Computed values

At the HSE03 level, Ge7Sn (P3m1) (under +3% of biaxial strain in the (0001) plane) (remark: doubtful: the step to a band edge, which was taken from another method's bands, may not hold here) shows a calculated energy of the lowest unoccupied state relative to the highest occupied state of 0.000 eV.
At the PBE+D3(BJ) level, a neutral Ga vacancy (site 3 of 8) in Ga8Se7S (P1) (32-atom cell, from the pure elements) shows an E_form of 2.33 eV.
According to r2SCAN+rVV10, a sheet of PbPTe3 (R-3) (2-layer stack) has an energy of cleavage of 0.25 J m-2.
According to r2SCAN+D3(BJ), a sheet of ordered CdI1.5Cl0.5 (R-3m) (thickness 1 layer) has an electron band mass of 0.46 m0.
At the PBEsol level, InAlO3 (R3c) shows a V/N of 10.3 Å3/atom.
According to PBE, sodium incorporated on the hafnium sublattice (NaHf) in C15 HfW2 (on 1 of 8 sublattice sites) has an electronic density of states near the Fermi level (within about 0.4 eV) of 0.613 states/eV per atom.
At the PBE level, the (001) surface of ferruccite (NaBF4) (Cmcm) (10.4 Å film) shows a calculated band gap of 7.50 eV.
According to PBEsol+D3(BJ), cadmium incorporated on the gallium sublattice (CdGa) (next to 1 In and 3 Se) in In2Ga2Se3Te (P3m1) (on 1 of 8 sublattice sites) (remark: doubtful: it includes the strain energy of another functional's geometry) has a substitutional energy of 0.39 eV.
At the optB88-vdW level, the (010) La2PtAu surface (Amm2) (7.9 Å thick) shows a calculated band gap of 0.00 eV.
According to GFN1-xTB (tight binding), germanium incorporated on the silicon sublattice (GeSi) (site 2 of 3) in Si5C (I-4m2) (on 1 of 45 sublattice sites) has an electronic density of states near the Fermi level (within about 0.4 eV) of 0.133 states/eV per atom.
According to PBE+D3(BJ), a sheet of ordered Ta2Se0.5S0.5 (P4mm) (2-layer stack) has an energy of cleavage of 1.14 J m-2.
At the revPBE level, bismuth incorporated on the tellurium sublattice (BiTe) (next to 6 Ge) in Ge2SbAlTe5 (P3m1) (on 1 of 20 sublattice sites) (remark: doubtful: it includes the strain energy of another functional's geometry) shows a substitutional energy of 1.07 eV.
At the PBEsol level, the (010) CrB-type ZrNi surface (19.7 Å thick) shows an average nearest-neighbor distance of 2.611 Å, a separation of the film's two opposite outermost atomic planes of 17.42 Å and a minimum distance between any two atoms of 2.562 Å.
According to r2SCAN, the (001) ThGe2 surface (Cmcm) (7.9 Å thick) has a specific surface energy of 0.98 J m-2.
At the AM05 level, a neutral S-on-Se antisite in Pb2SSe (P3m1) (36-atom cell, from the pure elements) (remark: doubtful: it includes the strain energy of another functional's geometry) shows an E_form of 0.01 eV.
In experiments on bulk CuInS2 (tetragonal, I-42d), the band gap is 1.5 eV (direct). At the PBEsol level, the (110) chalcopyrite CuInS2 surface (5.9 Å thick) shows a calculated band gap of 0.90 eV.
According to r2SCAN, K4CdAsP (R3m) has a V/N of 37.3 Å3/atom.
According to LDA, ordered ZnSe0.5Te0.5 (P-4m2) has a G_VRH of 28.17 GPa, an E_VRH of 73.48 GPa, a C11 of 107.8 GPa, a C12 of 29.92 GPa, a C13 of 50.42 GPa and a C33 of 85.69 GPa.
According to LDA, the (0001) ilmenite-type LiNbO3 surface (4.6 Å thick) has a specific surface energy of 0.39 J m-2.
According to PBEsol, aluminum incorporated on the lead sublattice (AlPb) in a sheet of PbO (25% Al-doped) (remark: doubtful) has an electron affinity (EA) of 2.15 eV.
According to LDA, Si substituting for Al in Ti4InAlC2 (P-6m2) (1 in 4) has an electronic density of states near the Fermi level (within about 0.4 eV) of 0.355 states/eV per atom.
At the PBEsol level, P substituting for O (site 4 of 4) in MgTa2O6 (Pmn21) (1 in 24) shows a cell spin magnetic moment of 1 μB and a largest local spin magnetic moment μ_spin of 0.321 μB.
According to PET-OMAD-S (machine-learned potential), CsZr2As2 (I4/mmm) has an enthalpy of formation of -0.70 eV atom⁻¹.
At the PBEsol level, GaAs (Cmc21) (biaxially strained by +1% in the (10-10) plane) shows a unit-cell parameter a of 4.028 Å, a cell length b of 6.869 Å and a length of lattice vector c of 6.640 Å.
As measured, SiO2 (P6422) has a volume of 13.23 Å³/atom (diffraction). According to vdW-DF-cx, β-quartz SiO2 has a V/N of 14.0 Å3/atom.
At the PBEsol level, RuNi (P4/mmm) (remark: doubtful: it includes the strain energy of another functional's geometry) shows an enthalpy of formation of 0.19 eV atom⁻¹.
At the PBEsol level, Ta3Zr2NbSn2 (Pm) shows a density of 11.42 g/cm^3, an average nearest-neighbor distance of 2.708 Å, a unit-cell parameter a of 5.287 Å, a cell length b of 5.403 Å, a length of lattice vector c of 5.372 Å and an interaxial angle β in the conventional cell of 90.38 °.
Experiment gives KPb2 (P63/mmc) a volume of 34.44 Å³/atom (diffraction). According to PBE, KPb2 (Fd-3m) has a V/N of 37.0 Å3/atom.
Experiment gives NiTiO3 (R-3) a formation enthalpy of -1202.4 kJ/mol (298 K). At the PBEsol level, ilmenite NiTiO3 (remark: not the ground state) shows an enthalpy of formation of -2.13 eV atom⁻¹.
At the r2SCAN level, a (001) film of Ti2Ag (thickness ≈ 12 Å, Zr substituted for the outermost Ti) shows a workfunction of 4.05 eV.
Experimentally, TiO2 (phase not stated) has an ionisation energy of 7.3 eV. At the PBEsol level, a (100) slab of TiO2(B) (C2/m) (11.7 Å thick) shows a VBM depth below vacuum of 7.55 eV.
According to PBE, the (100) ordered PtGe0.5Si0.5 surface (Pmma) (7.5 Å thick) has a specific surface energy of 0.61 J m-2.